First-principles data

PBE gives ordered Ba0.5Ca0.5F2 (R-3m) ((0001) in-plane biaxial strain of -1%) an a-axis lattice constant of 4.169 Å, a lattice parameter c of 41.04 Å, a density ρ of 4.088 g/cm3, a mean nearest-neighbour distance of 2.448 Å, a distance from fluorine to the closest atom in its first coordination shell of 2.292 Å and a longest F–neighbour distance in the first coordination sphere of 3.198 Å.

PBE+U gives Cu2CrNb2O8 (C2/c) a net spin moment of 0.31 Bohr magnetons per atom.

LDA predicts that Se (P3121) (-1% biaxial strain in the (0001) plane) has an atomic volume of 22.7 Å³/atom. Experimentally, unstrained Se (P3121) has a volume of 27.26 Å³/atom (diffraction).

CHGNet 0.3.0 (machine-learned potential) predicts that matlockite-type BaBrF (P4/nmm) has a min. optical phonon freq. at Γ (imag. as negative) of 64.04 cm⁻¹.